DFT results

SrPbTi2O6 (space group P4/mmm, tetragonal), +1% isotropic strain within the (001) plane by PBEsol -> calculated band gap 1.8 eV; vs measured: Pb0.5Sr0.5TiO3 (alloy): optical gap = 3.55 eV (film)
Sn2S3Se (space group P3m1, trigonal), biaxially strained by +2% in the (0001) plane, cell otherwise fixed by PBEsol+D3(BJ) -> calculated band gap 0.8 eV
CuAuSn6Bi2 (space group C2, monoclinic) by r²SCAN+rVV10 -> calculated band gap 0.0 eV
MoTe4Br, sheet, +2% uniaxial strain in its plane, at right angles to a shortest lattice vector, other dimensions held by PBE -> calculated band gap 1.0 eV
HgZn3S4 (space group P3m1, trigonal), [1-100], [11-20] shear strain component = +2.25% by HSE06@PBE -> calculated band gap 1.7 eV
SrHgCl3 (space group R3c, rhombohedral) by HSE06 -> calculated band gap 0.0 eV
rubidium cadmium fluoride (RbCdF3) (space group Pm-3m, cubic), -2.25% isotropic strain within the (110) plane by GW (G0W0 from PBE) -> calculated band gap 6.0 eV
lanthanum yttrium oxide (LaYO3) (space group P-3m1, trigonal), +1.2% isotropic strain within the (0001) plane by RPBE+SOC -> calculated band gap 3.6 eV
Ta3Ti2C5 (space group I4/mmm) by LDA -> calculated band gap 0.0 eV
InGa3Se3S (space group P3m1, trigonal), +4.5% [1-100] uniaxial strain, lateral dimensions fixed by PBE0+D3(BJ)-ATM -> calculated band gap 1.6 eV
lanthanum lutetium oxide (LaLuO3) (space group P2_1/m, monoclinic), biaxially strained by +2% in the (001) plane, cell otherwise fixed by PBE -> calculated band gap 3.9 eV; vs measured: LaLuO3 (Pnma): optical gap = 5.6 eV (at an unstated temperature, on a single crystal)
Sc7InN8 (space group P2/m, monoclinic), biaxially strained by +3% in the (001) plane, cell otherwise fixed by PBE -> calculated band gap 0.4 eV
spinel MgGa2O4 (space group Fd-3m), -3% biaxial strain in the (001) plane by HSE06@PBE -> calculated band gap 5.1 eV
SnPtTe4 (space group P2/m, monoclinic), -2% isotropic strain within the (010) plane by rev-vdW-DF2 -> calculated band gap 0.0 eV
BaSrTi2O6 (space group P4/mmm), +1.6% uniaxial strain along [001] by PBEsol -> calculated band gap 1.7 eV; vs measured: Ba0.5Sr0.5TiO3 (alloy, Pm-3m): optical gap = 3.96 eV (film)
InGaN2 (space group Cm, monoclinic) by PBEsol -> calculated band gap 0.3 eV; vs measured: In0.5Ga0.5N (alloy, wurtzite, P63mc): band gap = 1.75 eV (film, 295 K, optical absorption)